wurtzite AlSb, (11$\bar{2}$0) surface plane, 8.7 Å thick / PBE+D3 (remark: doubtful: it includes the strain energy of another functional's geometry) / surface energy 0.6 J/m²
NbVO4 [I41md] / r²SCAN / magnetic moment 0.3 μB per atom
Al$_6$AsP$_3$Sb$_2$ [C2], (100) surface plane, 6.1 Å thick / PBEsol / calculated smallest direct gap 0.504 eV
Al$_2$Mo [P4/mmm], neutral molybdenum vacancy defect, biaxially strained by +0.75% in the (001) plane, supercell of 48 atoms, molybdenum-rich / r²SCAN / formation energy 2.1 eV
wurtzite AlN [P6$_3$mc] / HSE06@PBE / calculated widest gap near the Fermi level 5.621 eV / calculated gap between filled and empty levels 5.621 eV; vs experimental value: band gap = 6.2 eV (wurtzite, 300 K, direct)
ordered Na$_{0.5}$Li$_{1.5}$CO$_3$ [C2/m] / PBEsol / formation energy -1.8 eV per atom
ordered TiNCl0.75Br0.25 [Fmm2, No. 42] / PBE+D3(BJ) / calculated band gap 0.6 eV
α-GeSe [Pnma] / LDA / volume 21 Å³ per atom; vs experimental value: volume = 22.91 Å³/atom (diffraction)
Nb2GeSe [Imm2] / LDA / density of states within about 0.4 eV of the Fermi level 0.322 states/eV per atom
W4S7Se [P3m1] / HSE06@PBE / calculated widest gap near the Fermi level 1.254 eV / calculated gap between filled and empty levels 1.254 eV
N$_2$SiTi [R$\bar{3}$m], (11$\bar{2}$0) surface plane, 6.9 Å thick / PBEsol / work function 4.2 eV
Al$_2$Mg$_3$O$_6$ [R3m], oxygen-site nitrogen (site 1 of 6), 16.7% N substitution / PBEsol / calculated widest gap near the Fermi level 1.431 eV / calculated gap between filled and empty levels 0.000 eV